Calculated properties

cubic Sc6Y2CN [Fm-3m, No. 225] by r²SCAN -> volume 20.6 Å³ per atom
tetragonal titania [P4_2/nmc, No. 137] by rigid-ion Morse (force field) (remark: doubtful: it relaxed to a cell whose proportions differ from the given one's by over 8%) -> volume 11.5 Å³ per atom [lab value: TiO2 (P42/mnm): volume = 10.41 Å³/atom (diffraction)]